DFT results

With the study of adsorption in the RPA (on RPBE's orbitals and structures), we obtain for an Ag(111) slab (Fm-3m) a ΔE<sub>RPA</sub>(top − best non-top site) for CO of -0.21 eV.
With HSE06, we obtain for MgTe<sub>6</sub>O<sub>13</sub> (R-3) a computed smallest direct gap of 4.37 eV and a computed band gap including spin-orbit coupling of 4.20 eV.
Calculations on W<sub>2</sub>B (tungsten boride) (P3<sub>2</sub>21) with r2SCAN yield a bulk modulus of 346 GPa.
Calculations on CsAc<sub>3</sub>SbAsTe<sub>2</sub> (P2/m) with r2SCAN+rVV10 yield a bulk modulus of 38 GPa.
With r2SCAN+rVV10, we obtain for LuVO4 (C2/m) a computed energy band gap of 2.35 eV. In the lab, LuVO4 (I41/amd) shows a band gap of 3.79 eV (normal-incidence reflectance maximum).
With HSE06, with the vacuum from r2SCAN+rVV10, we obtain for a CaPb<sub>2</sub>MgTe<sub>2</sub>O<sub>12</sub>(0001) slab (P-3) (against: water) a HSE06 depth of the valence band maximum below the vacuum level of 10.16 eV and an electron affinity (EA) from the HSE06 hybrid functional of 7.03 eV.
Calculations on intermetallic Ti<sub>6</sub>TaPd<sub>9</sub> (Fmmm) with r2SCAN yield a volume of 15.6 A^3/atom.
Calculations on ordered Cd<sub>0.25</sub>Zn<sub>0.75</sub>In<sub>0.5</sub>Al<sub>0.5</sub>AsS (Cmm2) with r2SCAN yield a hydrogenic donor binding energy of 13.5 meV, an a<sub>B</sub>* of a hydrogen-like donor of 46.0 Å and a total (electronic + ionic) dielectric constant ε<sub>0</sub> for screening of a point charge of 11.5.